Computed values

[optB86b-vdW] Bi2PoSe2 (space group R3m), sheet, 1 layer: theoretical minimum direct energy gap = 0.800 eV
[HSE] orthorhombic GaAl2As2Sb(0 1 0) slab (space group Imm2), 6.2 Å film: theoretical minimum direct energy gap = 1.446 eV
[vdW-DF-cx] rhombohedral SrZnO2 (strontium zinc oxide) (space group R-3m): theoretical minimum direct energy gap = 2.820 eV; vs measured: SrZnO2 (Pnma): band gap 3.95 eV (nanostructure, optical absorption edge)
[sX-LDA] orthorhombic TlO4Br (space group Pnma): theoretical minimum direct energy gap = 4.650 eV
[r²SCAN] hexagonal BeO (beryllium oxide) (space group P63/m), (0001)-oriented surface, 5.5 Å film: theoretical minimum direct energy gap = 6.593 eV; vs measured: bulk BeO (P63mc): band gap 10.6 eV
[HSE] KLaSSe (space group R3m): theoretical minimum direct energy gap = 3.568 eV, direction-averaged hole mass m_h (harmonic mean) = 0.715 m₀
[HISS] tetragonal CsClF(1 1 0) slab (space group I4/mmm), 6.0 Å film: theoretical minimum direct energy gap = 5.881 eV
[HSE] alpha-sodium metavanadate: theoretical minimum direct energy gap = 5.059 eV; vs measured: band gap 3.1 eV (powder, 295 K, diffuse reflectance)
[HSE06+D3] monoclinic BiSb5SeTe8 (space group Cm): theoretical minimum direct energy gap = 0.572 eV
[HSE12s+SOC] CaAl2Si2-type BaMg2As2(11-20) slab, 11.2 Å film: theoretical minimum direct energy gap = 1.688 eV
[HSE] RbLi2F3 (space group I4/mmm), (100) surface, 5.8 Å film: theoretical minimum direct energy gap = 7.396 eV
[HSE] orthorhombic BaH2TeO2F4(1 0 0) slab (space group Pmn21), 4.1 Å film: theoretical minimum direct energy gap = 6.626 eV; vs measured: bulk BaH2TeO2F4 (Pmn21): optical gap 5.9 eV
[GAM] In3GaPSb3 (space group Cm), (010) surface, 11.1 Å film: theoretical minimum direct energy gap = 0.784 eV
[TM] orthorhombic BaAu2SiSe4(0 0 1) slab (space group I222), 8.2 Å film: theoretical minimum direct energy gap = 1.795 eV
[GGA-PBEsol] tetragonal Mg3Hg2Se5(1 0 0) slab (space group I-4m2), 6.4 Å film: theoretical minimum direct energy gap = 1.090 eV
[HSE] tetragonal Sr3CaS4(1 1 0) slab (space group P4/mmm), 8.8 Å film: theoretical minimum direct energy gap = 3.577 eV
[HSE06+D3] Hf3S5Te (space group P31m), sheet, 4 layers: theoretical minimum direct energy gap = 2.008 eV
[HSE] Cu2SnTe3 (space group Imm2), (010) surface, 12.9 Å film (remark: doubtful): theoretical minimum direct energy gap = 0.536 eV
[HSE] GaAl2N3, (010) film, about 14 Å thick ({110} on the underlying cubic axes), with In for the outermost Al: theoretical minimum direct energy gap = 2.572 eV
[HSE] orthorhombic Cu2CdGeSe4 (copper cadmium germanium selenide) (space group Pmn21), (0 1 0)-oriented surface, 13.7 Å film: theoretical minimum direct energy gap = 1.017 eV; vs measured: bulk Cu2CdGeSe4 (wurtz-stannite, Pmn21): band gap 1.2 eV (300 K, direct)
[HISS] triclinic ScPS4 (scandium thiophosphate) (space group P-1), sheet, 1 layer: theoretical minimum direct energy gap = 3.664 eV, direction-averaged hole mass m_h (harmonic mean) = 1.456 m₀
[GW (G0W0 from PBEsol)] Sr2CaP4 (space group Fdd2), (010) surface, 8.6 Å film: theoretical minimum direct energy gap = 2.121 eV
[HSE12+SOC] tetragonal Sc3GeN(1 0 1) slab (space group P4/mbm), 3.5 Å film: theoretical minimum direct energy gap = 0.563 eV
[LDA] orthorhombic Zn2SnO4 (zinc orthostannate) (space group Cmmm), (1 1 0)-oriented surface, 9.6 Å film: theoretical minimum direct energy gap = 1.573 eV